| formula | symmetry | case | method | remark | highest-frequency Γ mode without LO–TO splitting [cm-1] | measured |
|---|---|---|---|---|---|---|
| HfTa₃Nb₂Ru₆ | P4mm | - | SevenNet-l3i5 (machine-learned potential) | without LO-TO splitting | 183 | - |
| Ni₇Cu₂ | P3̄1m | - | r2SCAN | without LO-TO splitting | 271 | - |
| Sr₄Ti₄O₁₁ | Amm2 | - | MACE-MPA-0 (machine-learned potential) | without LO-TO splitting | 684 | - |
| CH2ClI | Pna21 | at 4 GPa | rVV10 | without LO-TO splitting | 3140 | - |
| In₅BiSe₄ | Immm | - | PBEsol | without LO-TO splitting | 151 | - |
| RbNaZn₃O₄ | Cm | - | MACE-MPA-0 (machine-learned potential) | without LO-TO splitting | 560 | - |
| Nb3Cr | Immm | - | PBEsol | without LO-TO splitting | 256 | - |
| Pt₂PdMn₃ | P3m1 | - | PBEsol | not the ground state; without LO-TO splitting | 295 | - |
| CaLaInSn | Amm2 | - | PBEsol | without LO-TO splitting | 163 | - |
| Mo3NbC2N2 | R-3m | - | PET-MAD-S 1.6 (machine-learned potential) | without LO-TO splitting | 553 | - |
| Y₅NiTe₄ | I4/m | - | MACE-MPA-0 (machine-learned potential) | without LO-TO splitting | 183 | - |
| Mg₂Si | Fm3̄m | +2.4% [111] uniaxial strain | PET-MAD-S 1.6 (machine-learned potential) | without LO-TO splitting | 286 | unstrained Mg2Si (Fm-3m): highest zone-centre phonon 266.9 cm⁻¹ (300 K, infrared-active TO mode) |
| BeMg₃TeS₃ | Amm2 | - | PBEsol | without LO-TO splitting | 498 | - |
| C48H20Cl4 | P-1 | at 2 GPa | PET-MAD-S 1.6+D3(BJ) (machine-learned potential) | without LO-TO splitting | 3286 | - |
| ZnRhSi₂ | Pmmn | - | PET-OMat-S (machine-learned potential) | without LO-TO splitting | 428 | - |
| InBi | P4/nmm | +4.5% (100) biaxial strain, out-of-plane dimension fixed | r2SCAN | without LO-TO splitting | 128 | - |
| Sr₄SbNBr₂ | P2₁/m | - | PET-OMat-S (machine-learned potential) | without LO-TO splitting | 385 | - |
| Nb₂VW | P4/mmm | - | HSE06 | without LO-TO splitting | 261 | - |
| MgNi₅Sn | P4/mmm | - | rVV10 | without LO-TO splitting | 346 | - |
| Mg₂Be₂Zn₃S₇ | Cm | - | MACE-MPA-0 (machine-learned potential) | without LO-TO splitting | 527 | - |
| CH8N4O4Te | P-1 | - | rVV10 | without LO-TO splitting | 3456 | - |
| YZnIn | P6̄m2 | - | PET-MAD-S 1.6 (machine-learned potential) | without LO-TO splitting | 194 | - |
| PbZnTe₂ | R3m | +1% equibiaxial strain in (0001) | HSE06+D3 | without LO-TO splitting | 208 | - |
| ordered Si₀.₅Ge₀.₅ | P6̄m2 | +1.5% equibiaxial strain in (101̄0) | Tersoff (force field) | without LO-TO splitting | 483 | Si0.5Ge0.5 (diamond-type random alloy, Fd-3m): highest zone-centre phonon 490 cm⁻¹ (film, 300 K, Raman scattering) |